Calculated properties

We ran PBE0 on orthorhombic niobium pentoxide (space group Pbam) and found that its calculated band-gap energy is 4.7 eV. Experimentally, Nb2O5 (U3O8 type) has a band gap of 3.3 eV.
When WGeSi (space group I4mm) is calculated with DFT (LDA) (remark: doubtful: it includes the strain energy of another functional's geometry), the formation energy is -0.2 eV atom⁻¹.
When zinc-blende cadmium selenide (110) (6.6 Å thick film) is calculated with HSE06@PBE, the E_vac − E_VBM is 6.2 eV. When CdSe (phase not stated) is measured, the ionisation energy is 6.62 eV (single crystal, (110) face, 1x1 surface).
When gamma-TiCu (space group P4/nmm) is calculated with DFT (PBE), the V/N is 14 Å³/atom. In experiments on it, the volume is 14.22 Å³/atom (diffraction).